Calculated properties

We ran PET-OMAD-S (machine-learned potential) on tetragonal K₂AuAlI₆ (#123) (6 GPa) and found that its mean atomic volume is 31 Å^3/atom.

When trigonal Fe₂Ni (#164) (-1% (0001) biaxial strain) is calculated with PET-OMat-S (machine-learned potential), the mean atomic volume is 11 Å^3/atom.

When tetragonal Ba₂ZrSnO₆ (#123) is calculated with PET-OMAD-S (machine-learned potential), the mean atomic volume is 14 Å^3/atom.

When Sn2SiGe3 (Cm) (+1.5% uniaxial strain along [010]) is calculated with PET-OMAD-S (machine-learned potential), the mean atomic volume is 26 Å^3/atom.

When tetragonal TiNbN₂ (#123) (-2% [100] uniaxial strain) is calculated with MACE-MPA-0 (machine-learned potential), the mean atomic volume is 10 Å^3/atom.

We ran PBE+D3 on rhombohedral Ga₂SeS (#160) and found that its mean atomic volume is 23 Å^3/atom.

When rhombohedral W₄RuNi (#166) is calculated with SevenNet-l3i5 (machine-learned potential) (remark: doubtful: it relaxed to a cell whose proportions differ from the given one's by over 8%), the mean atomic volume is 17 Å^3/atom.

We ran GGA-PBE on orthorhombic MoCr₂Si₆ (#21) and found that its mean atomic volume is 12 Å^3/atom.

We ran r²SCAN on monoclinic Hf₂N₂O (#12) and found that its mean atomic volume is 12 Å^3/atom.

We ran Stillinger-Weber (force field) on rhombohedral Cd₅STe₄ (#160) and found that its mean atomic volume is 32 Å^3/atom.

We ran PBE+D3(BJ) on hexagonal AlB₃Sb₄ (#187) and found that its mean atomic volume is 21 Å^3/atom.

We ran GGA-PBEsol on monoclinic HfTi₅C₃N₃ (#8) and found that its mean atomic volume is 10 Å^3/atom.

We ran PET-OMAD-S (machine-learned potential) on hexagonal CaGa₂P₂ (#194) (3 GPa) and found that its mean atomic volume is 20 Å^3/atom.

We ran GGA-PBEsol on cubic vanadium(IV) oxide (VO₂) (#225) and found that its mean atomic volume is 9 Å^3/atom. As measured, VO2 (P21/c) has a volume of 9.79 Å³/atom (diffraction).

When tetragonal Li₂Cd₅ (#127) is calculated with r²SCAN, the mean atomic volume is 21 Å^3/atom.

When orthorhombic Cd₃ZnSe₄ (#26) is calculated with PET-OMAD-S+D3(BJ) (machine-learned potential), the mean atomic volume is 26 Å^3/atom.

We ran r²SCAN on tetragonal Th₃Al₂ (#127) (+1.5% (001) biaxial strain) and found that its mean atomic volume is 28 Å^3/atom.

We ran PET-OMat-S (machine-learned potential) on Hf3TiO8 (P-4m2) (at 16 GPa) and found that its mean atomic volume is 10 Å^3/atom.

When MoN (P63mc) is calculated with SevenNet-l3i5 (machine-learned potential), the mean atomic volume is 12 Å^3/atom.

We ran GGA-PBEsol on Al4N3P (P3m1) and found that its mean atomic volume is 12 Å^3/atom.

When monoclinic In₆Se₇ (#11) is calculated with GGA-PBE, the mean atomic volume is 27 Å^3/atom. Experiment gives In6Se7 (P21) a volume of 25.55 Å³/atom (diffraction).

When copper (Cu) is calculated with r²SCAN, the mean atomic volume is 11 Å^3/atom. Experiment gives it a volume of 11.79 Å³/atom (293 K, diffraction).

When diamond cubic Si (Fd-3m) is calculated with SevenNet-0 (machine-learned potential), the mean atomic volume is 20 Å^3/atom. In the lab, it shows a volume of 20.02 Å³/atom (diffraction).

We ran GGA-PBEsol on orthorhombic Cs₂Ag₂Br₃Cl₃ (#42) and found that its mean atomic volume is 29 Å^3/atom.

When orthorhombic GeSiO₄ (#46) is calculated with MACE-MPA-0 (machine-learned potential), the mean atomic volume is 21 Å^3/atom.

When B2 iron rhodium (#221) is calculated with MACE-MPA-0 (machine-learned potential), the mean atomic volume is 14 Å^3/atom. Experimentally, FeRh (Pm-3m) has a volume of 13.41 Å³/atom (diffraction).

When Mg4Cr2Ag3 (C2/m) is calculated with GGA-PBE, the mean atomic volume is 19 Å^3/atom.

We ran PET-OMat-S (machine-learned potential) on rhombohedral LaCo₂Si (#166) and found that its mean atomic volume is 17 Å^3/atom.

When monoclinic Ni₄B₃ (-1% (001) biaxial strain) is calculated with GGA-PBE, the mean atomic volume is 8 Å^3/atom. Experiment gives unstrained Ni4B3 (C2/c) a volume of 8.52 Å³/atom (diffraction).

We ran GGA-PBEsol on InGe (F-43m) and found that its mean atomic volume is 29 Å^3/atom.

When B2PN (P-4m2) (-0.8% biaxial strain in the (001) plane) is calculated with GFN1-xTB (tight binding), the mean atomic volume is 9 Å^3/atom.

When rhombohedral In₂Ga₂As₃Sb (#160) (+0.75% [0001] uniaxial strain) is calculated with SevenNet-l3i5 (machine-learned potential), the mean atomic volume is 28 Å^3/atom.